Simulation summary

NiAg5 (space group Cmmm), -0.75% biaxial strain in the (001) plane
functional: r²SCAN
lattice constant a: 4.024 Å
lattice constant b: 11.85 Å
lattice constant c: 4.037 Å
density: 10.32 g/cm³
mean distance to the nearest neighbour: 2.778 Å
shortest distance from Ag to its first shell of neighbours: 2.777 Å

Al7Pt (space group P2/m)
functional: HSE06
lowest optical phonon at the zone centre (negative if imaginary): 65.84 cm⁻¹

Ag2BaSiSe4 (space group I-42m)
functional: HISS
computed smallest direct gap: 2.279 eV
hole mass (harmonic mean over directions): 0.420 m_e
shear modulus (Hill average): 16.36 GPa
Young's modulus (Hill average): 43.79 GPa
elastic constant C11: 73.10 GPa
elastic constant C12: 52.08 GPa

Al3MgCa2 (space group R-3m)
functional: BLYP
volume: 23.6 Å³ per atom

In3Al2PAs4 (space group R3m)
functional: HSE06
computed smallest direct gap: 1.223 eV
hole mass (harmonic mean over directions): 0.178 m_e

CaMgGa2 (space group Fm-3m)
functional: MS2
remark: doubtful: it includes the strain energy of another functional's geometry
formation energy: -0.31 eV per atom

SnGe2SiSe8 (space group P-4)
functional: sX-LDA
computed smallest direct gap: 1.990 eV

Pd7NiFe (space group Fmm2)
functional: MACE-MPA-0 (machine-learned potential)
volume: 14.6 Å³ per atom

Mg4Sr2Ba2Si3Ge (space group I4mm)
functional: optB86b-vdW
density of states within about 0.4 eV of the Fermi level: 0.155 states/eV per atom

TlLi2PO4 (space group I-42m), -0.5% strain applied along the [100] axis
functional: PET-MAD-S 1.6 (machine-learned potential)
remark: without LO-TO splitting
highest zone-center phonon frequency: 965 cm⁻¹

B19 PtV
functional: PBEsol
volume: 13.8 Å³ per atom
experiment: PtV (P4/mmm): volume = 14.08 Å³/atom (diffraction)

Mo2SiGe (space group P2/m)
functional: optB88-vdW
density of states within about 0.2 eV of the Fermi level: 0.839 states/eV per atom
mean Fermi velocity: 5.205 10⁵ m/s

Bi3Zn4Ba2P (space group C222), under biaxial strain of +1.5% in the (001) plane
functional: HSE06
volume: 27.1 Å³ per atom

BeCs4Sb2 (space group R-3m)
functional: PBEsol
hole mass (harmonic mean over directions): 1.147 m_e
shear modulus (Hill average): 4.89 GPa
Young's modulus (Hill average): 12.89 GPa
elastic constant C11: 19.12 GPa
elastic constant C12: 9.11 GPa

HfNbInC (space group P-3m1)
functional: r²SCAN
resistivity at 300 K: 36.0 μΩ cm

OsKF6 (space group R-3m)
functional: PBEsol
mean electron effective mass: 5.13 electron masses

YNa2SbO4 (space group P2/m)
functional: r²SCAN+D3(BJ)
remark: without LO-TO splitting
highest zone-center phonon frequency: 491 cm⁻¹

CdGa4 (space group C2/m)
functional: OFR2
remark: doubtful: it relaxed to a cell whose proportions differ from the given one's by over 8%
volume: 19.5 Å³ per atom

Ni3Zn3Al (space group R-3m)
functional: PBEsol
lowest optical phonon at the zone centre (negative if imaginary): 79.18 cm⁻¹
resistivity from phonons at 300 K (in the basal plane): 15.33 μΩ cm
resistivity from phonons at 300 K (along c): 13.93 μΩ cm
electron-phonon coupling constant λ: 0.240
electrons' mean free path at 300 K: 9.765 nm

hcp Ti, under uniaxial strain of -2.4% in the [1-100] direction, other dimensions fixed
functional: PBEsol
density of states within about 0.2 eV of the Fermi level: 1.123 states/eV per atom
mean Fermi velocity: 2.707 10⁵ m/s
Drude plasma energy (mean over directions): 3.997 eV
resistivity times mean free path, ρλ (mean over directions): 11.05 10⁻¹⁶ Ω m²
energy relative to the unstrained cell: 6.172 meV/atom
uniaxial stress, positive in tension: -4.747 GPa
experiment: unstrained Ti (P63/mmc): plasma energy = 2.52 eV (Drude fit by eye to infrared optical constants)

Ba6Sr2MgCa3 (space group Imm2), +1.5% uniaxial strain along [100]
functional: PET-MAD-S 1.6 (machine-learned potential)
volume: 52.9 Å³ per atom

TaTiN2 (space group Cmc21)
functional: PBEsol
bulk modulus: 317 GPa

Na4SeS (space group Pmmn), SL with (m, n) = (2, 2)
functional: PBEsol
hole mass (harmonic mean over directions): 1.468 m_e
shear modulus (Hill average): 16.79 GPa
Young's modulus (Hill average): 41.94 GPa
Poisson's ratio (Hill average): 0.249
longitudinal speed of sound in a polycrystal: 4.657 km/s
transverse speed of sound in a polycrystal: 2.692 km/s

Cu2Sr (space group Fd-3m)
functional: PBEsol
bulk modulus: 58 GPa